Simulation summary

1. CaLaAlSi (space group Amm2): r2SCAN volume 26.9 Å³ per atom
2. Na2CdSnTe4 (space group I-4, #82): GAM hole mass (harmonic mean over directions) 0.438 m_e
3. Al2S2ClBr (space group Cm, #8), +2.4% (010) biaxial strain: r2SCAN+D3(BJ) (remark: without LO-TO splitting) top optical phonon 569 cm⁻¹
4. Ni3AgAu2In6 (space group R-3, #148), +4.5% (0001) biaxial strain: PET-MAD-S 1.6 (machine-learned potential) volume 20.9 Å³ per atom
5. LaIr2B2C (space group I4/mmm, #139): HISS theoretical band gap 0.00 eV
6. TaZrN2 (space group Pmc21, #26): r2SCAN energy of formation -1.20 eV per atom
7. ordered BaSe0.8Te0.2 (space group Immm, #71), lattice parameters set to Pb5Se4Te values: LDA theoretical band gap 0.95 eV
8. Ta2WNi (space group P4/mmm, #123): r2SCAN energy of formation -0.08 eV per atom
9. VTaCSe2 (space group P3m1, #156), -0.75% (11-20) biaxial strain: vdW-DF-C09 density of states within about 0.2 eV of the Fermi level 0.220 states/eV per atom, energy relative to the unstrained cell 1.150 meV/atom, mean in-plane stress, positive in tension -1.560 GPa
10. zinc-blende Si0.5Ge0.5: HSE06 theoretical smallest direct gap 2.658 eV
11. Pt3S4Se2 (space group C2/m): rVV10 volume 20.2 Å³ per atom
12. TiRuAl6 (space group P4/mmm, #123): rMS-RPBEl volume 15.2 Å³ per atom
13. ZnAl2Se4 (space group I-42m), +2% biaxial strain in the (110) plane, other dimensions held: HISS lowest optical phonon at the zone centre (negative if imaginary) 94.75 cm⁻¹
14. ZnMgPtSb (space group F-43m, #216): N12 volume 17.7 Å³ per atom
15. LiYRhAs (space group F-43m, #216): TM volume 16.1 Å³ per atom
16. spinel CdGa2O4 (space group Fd-3m): HSE06 theoretical smallest direct gap 3.523 eV [experimental value: band gap = 3.5 eV (powder, diffuse reflectance)]
17. SrSn4Se5 (space group Immm, #71): PBEsol shear modulus (Hill average) 25.35 GPa, Young's modulus (Hill average) 65.60 GPa, Poisson's ratio (Hill average) 0.294, longitudinal speed of sound in a polycrystal 3.856 km/s, transverse speed of sound in a polycrystal 2.082 km/s, elastic Debye temperature 230.1 K
18. Mg4Cu3In (space group P4/mmm, #123): HSE06 bulk modulus 60 GPa
19. MgZn4SeTe4 (space group Imm2): PBEsol volume 27.7 Å³ per atom
20. NbAu (space group Pmma): r2SCAN+rVV10 energy of formation -0.15 eV per atom
21. MgMoN2 (space group P63/mmc), at 3 GPa: PET-OMAD-S (machine-learned potential) elastic constant C44 189.3 GPa, Poisson's ratio (Hill average) 0.192, longitudinal speed of sound in a polycrystal 9.118 km/s, transverse speed of sound in a polycrystal 5.630 km/s, elastic Debye temperature 874.3 K
22. barium carbodiimide (space group R-3m, #166), +1% (0001) biaxial strain: G0W0+BSE binding energy of the lowest direct exciton 1.356 eV, energy of the lowest bright exciton 4.944 eV, refractive index at 589 nm with excitons 1.869
23. InAl3S4 (space group P63mc): HSE06+D3(BJ) theoretical band gap 1.94 eV
24. SrBiAsO6 (space group P312, #149), (0001)-plane biaxial strain: +2.4%, cell clamped out of plane: r2SCAN+D3(BJ) energy relative to the unstrained cell 16.48 meV/atom, mean in-plane stress, positive in tension 7.434 GPa